Q: What does PBEsol give for SrPdO2 (P4/mmm) (+2% biaxial strain in the (100) plane)?
A: The N(E) within ~0.2 eV of E_F is 0.529 states/eV per atom, the mean Fermi velocity ⟨v_F⟩ is 2.597 10⁵ m/s, the strain energy per atom is 6.395 meV/atom and the average in-plane stress (σ_xx + σ_yy)/2 (tensile > 0) is 3.701 GPa.

Task: estimate the PBEsol result for WNbCSi (#160) (+3.6% biaxial strain parallel to (0001), zero out-of-plane strain).
Answer: N(E) within ~0.2 eV of E_F 0.784 states/eV per atom, mean Fermi velocity ⟨v_F⟩ 3.786 10⁵ m/s, strain energy per atom 44.58 meV/atom and average in-plane stress (σ_xx + σ_yy)/2 (tensile > 0) 13.88 GPa

Task: estimate the LDA result for CaFe2PAs (#156) (at a pressure of 4 GPa).
Answer: N(E) within ~0.2 eV of E_F 0.794 states/eV per atom and largest local spin magnetic moment μ_spin 0.004 μB

Q: What does AM05 give for W2B (I4/mcm)?
A: The N(E) within ~0.2 eV of E_F is 0.583 states/eV per atom.

Q: What does RPBE give for ZrVMoSi6 (P2) (-0.8% biaxial strain in the (001) plane)?
A: The N(E) within ~0.2 eV of E_F is 0.358 states/eV per atom.

Q: What does AM05 give for HfZrTiN3 (#156) (under biaxial strain of +0.75% in the (0001) plane)?
A: The N(E) within ~0.2 eV of E_F is 0.339 states/eV per atom.

Q: What does PBEsol give for CuBiF4 (#65) (remark: doubtful)?
A: The N(E) within ~0.2 eV of E_F is 0.359 states/eV per atom.

Q: What does PBE give for InGe (#119)?
A: The N(E) within ~0.2 eV of E_F is 0.485 states/eV per atom and the mean Fermi velocity ⟨v_F⟩ is 10.41 10⁵ m/s.

Task: estimate the LDA result for MoWNi (#156) (at the lattice parameters of MoCoNi).
Answer: N(E) within ~0.2 eV of E_F 0.837 states/eV per atom and mean Fermi velocity ⟨v_F⟩ 4.217 10⁵ m/s

Task: estimate the r²SCAN result for WVN2 (#156) (shear strain of +5.4% between the [1-100] and [11-20] directions).
Answer: N(E) within ~0.2 eV of E_F 0.651 states/eV per atom, strain energy per atom 7.476 meV/atom and shear stress σ_s 3.916 GPa

Q: What does r²SCAN give for Hf4NbN5 (R-3m)?
A: The N(E) within ~0.2 eV of E_F is 0.293 states/eV per atom.

Q: What does PBE give for ordered NiGe0.5Si0.5 (#31) (+3% biaxial strain parallel to (001), zero out-of-plane strain) (remark: doubtful)?
A: The N(E) within ~0.2 eV of E_F is 0.317 states/eV per atom and the strain energy per atom is 22.86 meV/atom.

Q: What does MS2 give for Au2ClBr (Amm2)?
A: The N(E) within ~0.2 eV of E_F is 0.172 states/eV per atom and the mean Fermi velocity ⟨v_F⟩ is 3.661 10⁵ m/s.

Q: What does PBE give for Ti3Ag5 (P4/mmm)?
A: The N(E) within ~0.2 eV of E_F is 0.740 states/eV per atom, the degree of spin polarisation around E_F is 5.97 % and the largest local spin magnetic moment μ_spin is 0.533 μB.

Q: What does PW91 give for LaNbCoAu (#38)?
A: The N(E) within ~0.2 eV of E_F is 0.949 states/eV per atom and the mean Fermi velocity ⟨v_F⟩ is 2.932 10⁵ m/s.

Q: What does WC give for ordered HgS0.2Te0.8 (#160) (remark: doubtful)?
A: The N(E) within ~0.2 eV of E_F is 0.060 states/eV per atom.

Task: estimate the SCAN result for TiMoRh3Co3 (#99).
Answer: N(E) within ~0.2 eV of E_F 0.612 states/eV per atom

Task: estimate the r²SCAN result for L12 TaIr3.
Answer: N(E) within ~0.2 eV of E_F 0.318 states/eV per atom, mean Fermi velocity ⟨v_F⟩ 6.534 10⁵ m/s, Voigt–Reuss–Hill shear modulus 220.8 GPa, E_Hill 544.1 GPa, c11 560.8 GPa and c12 228.1 GPa

Q: What does PBEsol give for Ru3Rh (Pm-3m) (+3% biaxial strain in the (110) plane)?
A: The N(E) within ~0.2 eV of E_F is 1.040 states/eV per atom, the mean Fermi velocity ⟨v_F⟩ is 5.737 10⁵ m/s, the strain energy per atom is 49.88 meV/atom and the average in-plane stress (σ_xx + σ_yy)/2 (tensile > 0) is 18.83 GPa.

Q: What does PBE give for Cr3Te2Se (#187)?
A: The N(E) within ~0.2 eV of E_F is 0.364 states/eV per atom, the degree of spin polarisation around E_F is 79.70 % and the largest local spin magnetic moment μ_spin is 4.264 μB.

Task: estimate the LDA (VWN) result for Co5Pd2 (#12).
Answer: N(E) within ~0.2 eV of E_F 1.069 states/eV per atom, degree of spin polarisation around E_F -67.84 % and largest local spin magnetic moment μ_spin 1.772 μB

Task: estimate the optB88-vdW result for ZrMoN2 (R-3m).
Answer: N(E) within ~0.2 eV of E_F 0.564 states/eV per atom and mean Fermi velocity ⟨v_F⟩ 4.539 10⁵ m/s

Q: What does PBEsol give for hexagonal tantalum diboride?
A: The N(E) within ~0.2 eV of E_F is 0.328 states/eV per atom, the mean Fermi velocity ⟨v_F⟩ is 8.869 10⁵ m/s, the Voigt–Reuss–Hill shear modulus is 215.8 GPa, the E_Hill is 528.4 GPa, the c11 is 628.6 GPa and the c12 is 149.1 GPa.
When it is measured, the shear modulus is 228 GPa (powder) and the Young's modulus is 550 GPa.

Q: What does PBEsol give for Mo2Co (#225) (at a pressure of 1.5 GPa)?
A: The N(E) within ~0.2 eV of E_F is 1.259 states/eV per atom.